First-principles data

ordered Zr₀.₇₅Ti₁.₂₅N in Imm2 | PBEsol | longitudinal speed of sound in a polycrystal 7.764 km/s | transverse speed of sound in a polycrystal 4.393 km/s | elastic Debye temperature 612.1 K
ordered Sn₀.₁Ge₀.₁Si₀.₈ in Cm | PBEsol | longitudinal speed of sound in a polycrystal 6.973 km/s | transverse speed of sound in a polycrystal 4.120 km/s | elastic Debye temperature 488.9 K
Ra2CdSeO6 in Fm-3m | PET-MAD-S 1.6 (machine-learned potential) | longitudinal speed of sound in a polycrystal 4.771 km/s | transverse speed of sound in a polycrystal 2.734 km/s | elastic Debye temperature 372.4 K
ScMn₅ in F4̄3m | HSE06 (remark: not the ground state; doubtful) | longitudinal speed of sound in a polycrystal 4.548 km/s | transverse speed of sound in a polycrystal 2.611 km/s | elastic Debye temperature 322.4 K
SrZn2AlSi in Imm2 | PBEsol | longitudinal speed of sound in a polycrystal 5.440 km/s | transverse speed of sound in a polycrystal 3.381 km/s | elastic Debye temperature 415.5 K
V₆NiPt in Pm3̄ | PET-OMat-S (machine-learned potential) | longitudinal speed of sound in a polycrystal 6.048 km/s | transverse speed of sound in a polycrystal 3.198 km/s | elastic Debye temperature 448.6 K
MgCu₃B in Pm3̄m | MACE-MPA-0 (machine-learned potential) | longitudinal speed of sound in a polycrystal 4.994 km/s | transverse speed of sound in a polycrystal 2.467 km/s | elastic Debye temperature 353.2 K
IrGe in P2₁3 | MACE-MPA-0 (machine-learned potential) | longitudinal speed of sound in a polycrystal 4.311 km/s | transverse speed of sound in a polycrystal 1.798 km/s | elastic Debye temperature 247.3 K [expt.: IrGe (Pnma): Debye temperature = 160 K (polycrystal, calorimetric, T^3 term of normal-state low-temperature heat capacity)]
TiVIr₂O₈ in Immm | PBEsol | longitudinal speed of sound in a polycrystal 6.988 km/s | transverse speed of sound in a polycrystal 3.462 km/s | elastic Debye temperature 531.6 K
ScPtAs in F4̄3m | MACE-MPA-0 (machine-learned potential) | longitudinal speed of sound in a polycrystal 4.271 km/s | transverse speed of sound in a polycrystal 1.915 km/s | elastic Debye temperature 239.6 K
Sr₂RuCdO₆ in C2/m | PBEsol | longitudinal speed of sound in a polycrystal 5.290 km/s | transverse speed of sound in a polycrystal 2.254 km/s | elastic Debye temperature 320.6 K
Ta₂Ni₂Ga in Cmmm | PBEsol | longitudinal speed of sound in a polycrystal 4.847 km/s | transverse speed of sound in a polycrystal 2.421 km/s | elastic Debye temperature 336.2 K
SnSi₅C₆ in C222 | PBEsol | longitudinal speed of sound in a polycrystal 10.10 km/s | transverse speed of sound in a polycrystal 6.258 km/s | elastic Debye temperature 919.8 K
MgCd₄ZnO₆ in Pm | PBEsol | longitudinal speed of sound in a polycrystal 4.780 km/s | transverse speed of sound in a polycrystal 1.891 km/s | elastic Debye temperature 244.1 K
ordered LaCo₂Si₁.₅Ge₀.₅ in Amm2 | PBEsol (remark: doubtful: it relaxed to a cell whose proportions differ from the given one's by over 8%) | longitudinal speed of sound in a polycrystal 5.727 km/s | transverse speed of sound in a polycrystal 3.299 km/s | elastic Debye temperature 434.5 K
NbMnRu₂ in P4/mmm | PBEsol | longitudinal speed of sound in a polycrystal 6.174 km/s | transverse speed of sound in a polycrystal 3.267 km/s | elastic Debye temperature 448.6 K
Ti6Nb3Ni2Pd in Cmmm | PBEsol (remark: doubtful: it relaxed to a cell whose proportions differ from the given one's by over 8%) | longitudinal speed of sound in a polycrystal 5.584 km/s | transverse speed of sound in a polycrystal 2.644 km/s | elastic Debye temperature 357.0 K
ordered Mg₀.₇₅Cd₀.₂₅As₂ in C222 | r2SCAN | longitudinal speed of sound in a polycrystal 4.001 km/s | transverse speed of sound in a polycrystal 2.156 km/s | elastic Debye temperature 246.8 K
CsCl-type ZnY | PET-OMAD-S (machine-learned potential) | longitudinal speed of sound in a polycrystal 4.122 km/s | transverse speed of sound in a polycrystal 2.272 km/s | elastic Debye temperature 269.8 K [expt.: Debye temperature = 307 K (from the elastic constants, on a single crystal)]
Ba₂CdSeO₆ in Fm3̄m | PBEsol | longitudinal speed of sound in a polycrystal 5.536 km/s | transverse speed of sound in a polycrystal 3.017 km/s | elastic Debye temperature 420.4 K
Mg₂AgPtSb₂ in P4̄m2 | r2SCAN | longitudinal speed of sound in a polycrystal 4.136 km/s | transverse speed of sound in a polycrystal 2.213 km/s | elastic Debye temperature 263.5 K
ScCu₄Ga in Cmmm | PBEsol | longitudinal speed of sound in a polycrystal 5.350 km/s | transverse speed of sound in a polycrystal 2.833 km/s | elastic Debye temperature 392.2 K
Pd₂Pt₃Ag₄ in Fmm2 | PBEsol | longitudinal speed of sound in a polycrystal 4.241 km/s | transverse speed of sound in a polycrystal 1.994 km/s | elastic Debye temperature 268.0 K
BaSrGa in F4̄3m | PET-MAD-S 1.6 (machine-learned potential) | longitudinal speed of sound in a polycrystal 2.697 km/s | transverse speed of sound in a polycrystal 1.515 km/s | elastic Debye temperature 143.1 K
NbPtCu4 in F-43m | MACE-MPA-0 (machine-learned potential) | longitudinal speed of sound in a polycrystal 5.196 km/s | transverse speed of sound in a polycrystal 2.677 km/s | elastic Debye temperature 379.1 K
Zr₆ZnSn in Pm3̄ | PET-OMat-S (machine-learned potential) | longitudinal speed of sound in a polycrystal 4.718 km/s | transverse speed of sound in a polycrystal 2.590 km/s | elastic Debye temperature 308.6 K
CuAuSb₄ in Fdd2 | PBEsol | longitudinal speed of sound in a polycrystal 3.545 km/s | transverse speed of sound in a polycrystal 1.548 km/s | elastic Debye temperature 180.1 K
LiCd2InTe2Se2 in Fmm2 | N12 | longitudinal speed of sound in a polycrystal 3.201 km/s | transverse speed of sound in a polycrystal 1.654 km/s | elastic Debye temperature 176.8 K
In₄P₂NSb in Pmm2 | PET-OMAD-S (machine-learned potential) | longitudinal speed of sound in a polycrystal 4.258 km/s | transverse speed of sound in a polycrystal 2.235 km/s | elastic Debye temperature 257.2 K
CoPtNi₂ in P4/mmm | PBEsol | longitudinal speed of sound in a polycrystal 5.434 km/s | transverse speed of sound in a polycrystal 2.930 km/s | elastic Debye temperature 428.8 K
Al₂In₂NP₂As in Pm | GFN1-xTB (tight binding) | longitudinal speed of sound in a polycrystal 4.870 km/s | transverse speed of sound in a polycrystal 2.409 km/s | elastic Debye temperature 291.1 K
ordered BaPdSi₁.₅Ge₁.₅ in C2 | PBEsol | longitudinal speed of sound in a polycrystal 4.790 km/s | transverse speed of sound in a polycrystal 2.697 km/s | elastic Debye temperature 328.4 K